At the rev-vdW-DF2 level, Hg₂O (C2/c, #15) shows an average volume per atom of 19.7 A^3/atom.

At the r²SCAN level, CGa₇Nb₂ (R3̄m, #166) shows a planar-surface αs of 22 %, a −ε′/ε″ (532 nm) of 1.12, an optical reflectivity at a wavelength of 532 nm of 80 %, a daylight transmittance at a film thickness of 10 nm of 9 % and a polarization-dependent reflectance difference (532 nm) of 7 points.

At the r²SCAN, for the best-conducting or the mean polarisation level, LiCdIn (Pmma) shows an energy of the first plasmon for the polarisation of highest conductivity or averaged over polarisations of 10.01 eV.

According to r²SCAN, Reuss's bound at 300 K, calcite-type AlBO₃ (R3̄c, #167) has a r2SCAN-calculated K_Reuss at room temperature of 212 GPa. In experiments on it, the bulk modulus is 207.2 GPa (synchrotron powder XRD in a diamond anvil cell at room temperature).

At the r²SCAN+rVV10 level, KNaAs2H4 (I4/mcm) shows a density of 2.48 g cm⁻³, a decomposition energy ΔEd (compound minus competing phases) of 37 meV atom⁻¹ and an E_coh per atom of 2.43 eV/atom.

At the r²SCAN level, CaO₃Sn (R3c, #161) shows a low-frequency dielectric constant of 14.4. Experimentally, CaO3Sn (Pnma) has a static permittivity of 14 (ceramic).

At the r²SCAN level, Li₂Se₂ (P6₃/mmc, #194) shows an enthalpy of formation of -1.01 eV/atom.

According to r²SCAN+rVV10, LaNaSe₄Sn (Ama2, #40) has a computed smallest valence-to-conduction band separation at the same k-point of 1.95 eV.

At the r²SCAN level, CdF₄Na₂ (I4̄2d, #122) shows a net magnetization of 0.00 μ_B/atom.

According to r²SCAN, AlPt₂Tm (P6₃/mmc, #194) has an average volume per atom of 18.1 A^3/atom.

According to HSE06+D3, AgNO₂ (Imm2, #44) has an average volume per atom of 14.1 A^3/atom. In experiments on it, the volume is 14.10 Å³/atom (diffraction).

At the r²SCAN level, Ge₂S₇Sr₇Te₂ (P3m1, #156) shows a density of 4.16 g cm⁻³, a decomposition energy ΔEd (compound minus competing phases) of 39 meV atom⁻¹ and an E_coh per atom of 4.42 eV/atom.

According to r²SCAN+D4, LiNb2Se4 (Pnnm) has a density of 5.95 g cm⁻³, a decomposition energy ΔEd (compound minus competing phases) of 0 meV atom⁻¹ and a density of states at the Fermi level of 0.45 per eV per atom.

At the r²SCAN level, NbZr (P4/mmm, #123) shows a density of 7.40 g cm⁻³, a decomposition energy ΔEd (compound minus competing phases) of 57 meV atom⁻¹, an E_coh per atom of 6.00 eV/atom and a density of states at the Fermi level of 1.44 per eV per atom.

According to LDA, beta-As₂Th has an average volume per atom of 22.9 A^3/atom. As measured, it has a volume of 23.86 Å³/atom (diffraction).

At the linear response in r²SCAN level, AgCa₂Si₃ (Fmmm, #69) shows an electron-phonon coupling constant of 0.14.

At the r²SCAN+rVV10 with independent particles and r²SCAN+rVV10's gap level, Ag₃As₂CsRb₂ (R3̄m, #166) shows an ε∞ (IPA) of 7.85 and a spread in the absorption edge across light polarizations of 0.29 eV.

At the PBE level, BNb₂P (P6₃/mmc, #194) shows an enthalpy of formation of -0.87 eV/atom.

According to r²SCAN, InO₂Tl (R3̄m, #166) (remark: or more) has an energy separation to the next conduction band at the CBM of 5.00 eV.

At the r²SCAN+rVV10 level, I₄MgSc₂Te₂ (C2/m, #12) shows an average volume per atom of 33.9 A^3/atom.

According to r²SCAN+rVV10, F₂HMgRb (P4/mmm, #123) has a net magnetization of 0.00 μ_B/atom.

According to r²SCAN, ClILaO₆Y (P2/c, #13) has an enthalpy of formation of -2.15 eV/atom.

At the PBEsol level, PdIn2Te3 (Immm) shows a net magnetization of 0.00 μ_B/atom.

At the r²SCAN level, NaMgBO3 (C2/m) shows a net magnetization of 0.00 μ_B/atom.

According to r²SCAN, LiZn3BO5 (P1) has a net magnetization of 0.00 μ_B/atom.

At the HSE06 level, BiLiTe₂ (R3̄m, #166) shows a computed smallest valence-to-conduction band separation at the same k-point of 1.62 eV, a density of 6.67 g cm⁻³ and a decomposition energy ΔEd (compound minus competing phases) of 18 meV atom⁻¹.

According to PBEsol, AuGa (Pnma, #62) has a constant-volume pressure rise per kelvin at room temperature from DFT-PBEsol of 5.41 MPa/K.

According to rev-vdW-DF2, ClF₃Hf (P2₁/m, #11) has a net magnetization of 0.00 μ_B/atom.

According to r²SCAN+rVV10, Cs3K2ThP3 (C2/m) (temperature: 300) has a 4-phonon to total scattering rate ratio for heat-carrying modes (phonon BTE, r2SCAN, 300 K) of 21 % and a mean free path above which phonons carry half of the heat at room temperature (Boltzmann transport, r²SCAN) of 10.3 nm.

At the r²SCAN level, TlCuTe (Pnma) shows an enthalpy of formation of -0.20 eV/atom.

At the PBEsol, quasi-harmonic to first order level, Ho₂SbTe (P6̄m2, #187) shows a PBEsol mean coefficient of linear thermal expansion (CLTE) between 300 and 1000 K of 10.0 ppm/°C, an orientationally averaged linear TEC α at room temperature (GGA-PBEsol) of 9.8 ppm/°C, an average Grüneisen parameter at room temperature (PBEsol) of 1.34 and a thermal pressure coefficient αK_T at room temperature (PBEsol) of 1.92 MPa/K.

At the PBEsol level, Mg₇PSr (I4mm, #107) shows a net magnetization of 0.00 μ_B/atom.